ZrO2 (Pca21), +3% biaxial strain in the (100) plane, other dimensions held by GGA-PBE (remark: doubtful) → electron effective mass m* 1.95 m_0
Hf2 Si10 W3 (C2/m) by revTPSS (remark: doubtful: it includes the strain energy of another functional's geometry) → enthalpy of formation -0.47 eV per atom
Cu3 Ta1 Ti2 (P3m1) by r2SCAN+SOC → theoretical electronic band gap 0.00 eV
ordered Hg₀.₅Zn₀.₅Te (R3m) by AM05 → enthalpy of formation -0.22 eV per atom
orthorhombic tridymite (silicon dioxide) (C222₁), (001)-plane biaxial strain: +1.5% by non-SCC DFTB (tight binding) → mean atomic volume 14.3 Å³ per atom [lab value: unstrained SiO2 (C2221): volume 15.08 Å³/atom (diffraction)]
FePd (iron palladium) (P6₃/mmc) by EAM (force field) → modulus of rigidity (Hill average) 46.58 GPa, Young's modulus E in the Hill approximation 127.4 GPa, elastic stiffness coefficient c11 250.2 GPa, elastic stiffness coefficient c12 157.2 GPa, elastic stiffness coefficient c13 102.3 GPa, elastic stiffness coefficient c33 229.1 GPa
In1 Sb1 Se2 Te1 (R3m) by PET-OMAD-S+D3(BJ) (machine-learned potential) → mean atomic volume 25.6 Å³ per atom
ordered Hf₀.₂₅Zr₀.₇₅O₂ (Pmm2), (010)-plane biaxial strain: +2% by GGA-PBEsol → mean atomic volume 11.4 Å³ per atom
bcc potassium metal by PBE+D4 → electronic DOS in a window of about ±0.2 eV centered on the Fermi energy 0.725 states/eV per atom, mean Fermi velocity ⟨vF⟩ 8.466 10⁵ m/s, modulus of rigidity (Hill average) 1.44 GPa, Young's modulus E in the Hill approximation 4.02 GPa, elastic stiffness coefficient c11 7.20 GPa, elastic stiffness coefficient c12 6.34 GPa [lab value: shear modulus 1.3 GPa (bcc), Young's modulus 3.52 GPa, C11 3.71 GPa (bcc, single crystal, 295 K, adiabatic), C12 3.15 GPa (single crystal)]
ordered Sn₀.₅Ge₀.₅S₂ (P4̄2₁m) by GGA-PBEsol → mean atomic volume 21.4 Å³ per atom
NaMnO₂ (sodium manganese dioxide) (C2/m), keeping the NaNiO₂ lattice by HSE06 hybrid DFT → theoretical electronic band gap 3.12 eV
Cu2TlSe2 (I4/mmm), +1.2% biaxial strain in the (100) plane by GGA-PBEsol → electronic DOS in a window of about ±0.2 eV centered on the Fermi energy 0.444 states/eV per atom, E(ε) − E(0) 1.144 meV per atom, avg. in-plane stress (+ = tension) 0.898 GPa
Co2 Mo1 Ni1 (Pmm2) by PET-OMat-S (machine-learned potential) → enthalpy of formation 0.05 eV per atom
TaSiC2 (P-4m2) by r2SCAN meta-GGA → enthalpy of formation 0.11 eV per atom
Au1 Co1 Cu1 In1 (F4̄3m), (110)-plane biaxial strain: -2.4% by DFT-LDA (remark: doubtful) → strain along the (110) plane normal 2.213 %
As1 Ga1 In1 N1 (P3m1) by GGA-PBE → electronic DOS in a window of about ±0.2 eV centered on the Fermi energy 0.309 states/eV per atom
NaNiTiO4 (Imma) by r2SCAN meta-GGA → maximum local spin moment 0.990 μB
InTe, sheet, -1% biaxial strain in its plane by GGA-PBE → E(ε) − E(0) 1.612 meV per atom, average in-plane stress (tensile positive) -0.556 N/m
Na1 Ni4 Sc1 Si2 (P6̄m2) by PET-OMat-S (machine-learned potential) (remark: without LO-TO splitting) → highest Γ-point phonon frequency 375 cm-1
PbHfO3 (R3m) by PET-OMat-S (machine-learned potential) → mean atomic volume 14.6 Å³ per atom [lab value: PbHfO3 (Pbam): volume 14.10 Å³/atom (100 K, diffraction)]
AgInAsCl (I212121) by GGA-PBEsol → enthalpy of formation -0.23 eV per atom
Re1 S3 Se1 Ti1 (P3m1), P = 3 GPa by PBE+D3(BJ) → mean atomic volume 17.4 Å³ per atom
alumotantite (aluminium tantalate), +1% equibiaxial strain in (001), other strain components zero by GGA-PBEsol → electron effective mass m* 0.88 m_0
zinc-blende GaAs (F-43m), -4.5% uniaxial strain along [111], other dimensions held by DFT-LDA (remark: doubtful: the gap is so narrow that the bands may be crossed or inverted) → theoretical electronic band gap 0.14 eV [lab value: unstrained GaAs (sphalerite, F-43m): band gap 1.43 eV (at Γ)]